DFT results

According to DFT-LDA, NiMo [Pm-3m] has a near-Fermi-level density of states (DOS, window half-width ≈ 0.2 eV) of 1.545 states/eV per atom and an average electron speed at the Fermi level of 3.345 10⁵ m/s.
Experiment gives MgB2 (P6/mmm) a volume of 9.68 Å³/atom (diffraction). At the DFT (PBE) level, hexagonal MgB₂ shows a mean atomic volume of 10 Å³ per atom.
According to r2SCAN meta-GGA, WAlN2 [P3m1] has a near-Fermi-level density of states (DOS, window half-width ≈ 0.2 eV) of 0.650 states/eV per atom, an average electron speed at the Fermi level of 2.417 10⁵ m/s, a Drude plasma energy ħω_p averaged over directions of 3.411 eV, a basal-plane Drude plasma energy ħω_p of 3.215 eV, an ω_p ∥ c of 3.773 eV and a directionally averaged resistivity–mean free path product of 11.87 10⁻¹⁶ Ω m².
According to r2SCAN meta-GGA, BeZnSe₂ [R3m] (biaxial ε_∥ = +1.5%, (0001) plane) has a mean atomic volume of 20 Å³ per atom.